ThSi (P63/mmc, no. 194), +3% uniaxial strain along [0001] by PET-OMat-S (machine-learned potential) → elastic strain energy 16.20 meV/atom, longitudinal stress in uniaxial tension (+) or compression (−) 4.998 GPa
Cd3Se4 (C2/m, no. 12) by DFT (r2SCAN) (remark: doubtful: it includes the strain energy of another functional's geometry) → formation energy per atom -0.53 eV per atom
KLaSn2O6 (P4/mmm, no. 123), started as P4/mmm by DFT-PBEsol → calculated direct gap Eg,dir 2.048 eV
BAlNP (R3m, no. 160) by DFT (LDA) → average electronic part of the relative permittivity 7.203
Nb2C (Pnma) by vdW-DF-cx → calculated band gap 0.00 eV [experiment: NbC0.5 (alloy, orthorhombic): band gap 0 eV (a metal, no gap)]
AuAg2PdIn (R3m, no. 160), -3.6% biaxial strain in the (0001) plane, other dimensions held by r²SCAN+rVV10 → density of states N(E) averaged over approximately EF ± 0.2 eV 0.273 states/eV per atom
BaAl2HfO6 (Imm2, no. 44) by AM05 → electron band mass 1.44 m0
ZnO (F-43m), -4.5% biaxial strain in the (110) plane, other dimensions held by PET-OMat-S (machine-learned potential) (remark: without LO-TO splitting) → ω_max(Γ) 450 cm-1 [experiment: unstrained ZnO (P63mc): highest zone-centre phonon 551.7 cm⁻¹ (single crystal, 10 K, inelastic neutron scattering)]
W6Ir5Pt (Pmm2) by DFT (r2SCAN) → maximum first-shell Ir–neighbour separation r_max 2.818 angstrom
K4ZnP2 (R-3m, no. 166), +0.5% biaxial strain in the (0001) plane by DFT-PBE → unit cell dimension a 5.685 angstrom, lattice constant c 26.22 angstrom, mass per unit volume 1.926 g/cm^3, mean NN distance 2.848 angstrom, minimum distance from Zn to its nearest neighbors 2.224 angstrom, maximum first-shell Zn–neighbour separation r_max 2.224 angstrom [experiment: unstrained K4ZnP2 (R-3m): a = 5.664 Å (single crystal, single-crystal X-ray diffraction)]
monteponite (CdO) by PBE+D3(BJ) → mass per unit volume 8.018 g/cm^3, mean NN distance 2.369 angstrom, unit cell dimension a 4.738 angstrom, minimum distance from Cd to any other atom 2.369 angstrom [experiment: density 8.15 g/cm³ (rock-salt), a = 4.695 Å (298 K)]
BeCl2 (P3121) by HSE06@PBE → calculated band gap 7.86 eV
lacunar spinel Mo4AlS8 (F-43m, no. 216) by hybrid DFT (HSE06) → net magnetization 0.08 μ_B/atom
ordered W0.5Mo0.5N (P3m1, no. 156) by DFT (LDA) → density of states N(E) averaged over approximately EF ± 0.2 eV 0.343 states/eV per atom
InAgTe2 (P-421m, no. 113), +4.5% biaxial strain in the (100) plane by DFT-PBE → elastic strain energy 14.26 meV/atom, mean in-plane stress (negative in compression) 1.556 GPa
GeSi7 (R3m), -1.5% uniaxial strain along [0001] by DFT-PBEsol → unit cell dimension a 3.874 angstrom, lattice constant c 37.24 angstrom, mass per unit volume 2.772 g/cm^3, mean NN distance 2.341 angstrom, minimum distance from Si to its nearest neighbors 2.328 angstrom, maximum first-shell Si–neighbour separation r_max 2.379 angstrom